Computed values

## (112̄0)-oriented CuPt-ordered In₀.₅Ga₀.₅As surface (R3m), slab thickness = 8.3 Å
PBEsol+D3 results
E_vac − E_VBM: 4.93 eV

## triclinic InGa₂Sb₃ (P1)
DFT (PBEsol) results
lattice parameter a: 4.423 angstrom
unit-cell edge length b: 7.663 angstrom
c-axis lattice parameter: 11.69 angstrom

## Ni20B6Sn3 (Fm-3m)
WC results
remark: doubtful: the moment doesn't fit the electron count, so bands are partly filled on this k-mesh
calculated electronic gap between occupied and empty levels: 0.000 eV

## tetragonal Zr₃GeO₈ (I4̄2m)
rigid-ion Morse (force field) results
cell volume per atom: 11.1 Å³ per atom
experiment: volume 10.91 Å³/atom (diffraction)

## monoclinic In₂Si₂O₇ (indium pyrosilicate) (C2/m)
PBE0@PBE results
calculated lowest direct bandgap: 5.469 eV

## monoclinic BaSi₆N₈O (Cm), gallium dopant on a silicon site (next to 3 N and 1 O), 1 of 12 replaced
DFT (PBEsol) results
remark: doubtful: it relaxed to a cell whose proportions differ from the given one's by over 8%
substitutional energy: 4.01 eV

## Li2BiNbO6 (R-3), (11-20) surface, 5.1 Å film
DFT-LDA results
E_surf: 1.12 J/m^2

## K2PtCl6-type rubidium hexachlorotellurate(IV), (111) surface plane, slab thickness = 18.3 Å
LAK results
remark: doubtful: it includes the strain energy of another functional's geometry
E_surf: 0.11 J/m^2

## Hg2SeTe (Pmc21), (110) surface, 3.9 Å film
PBE+D3(BJ) results
E_vac − E_VBM: 5.18 eV

## rutile titania (P4₂/mnm)
SevenNet-0 (machine-learned potential) results
cell volume per atom: 10.7 Å³ per atom
experiment: volume 10.39 Å³/atom (300 K, diffraction)

## triclinic Na₇LiB₄O₁₀ (P1)
DFT (PBE) results
calculated Eg: 3.67 eV

## MgZn5S2Se3Te (Pm)
LAK results
remark: doubtful: it includes the strain energy of another functional's geometry
formation enthalpy: -0.96 eV/atom

## orthorhombic WRuO₄ (Cmmm)
RPBE results
DOS within ~0.2 eV of EF: 0.461 states/eV per atom

## (112̄0)-oriented trigonal TaWMoP₃ surface (P3m1), slab thickness = 8.1 Å
PET-OMat-S (machine-learned potential) results
E_surf: 2.28 J/m^2

## (101̄0)-oriented rhombohedral ordered Sc₀.₅In₀.₅N surface (R3̄m), slab thickness = 4.7 Å
MACE-MPA-0 (machine-learned potential) results
E_surf: 1.75 J/m^2

## hexagonal MoP (molybdenum monophosphide) (P6₃/mmc), (101̄0) surface plane, slab thickness = 5.5 Å
DFT-LDA results
E_surf: 1.93 J/m^2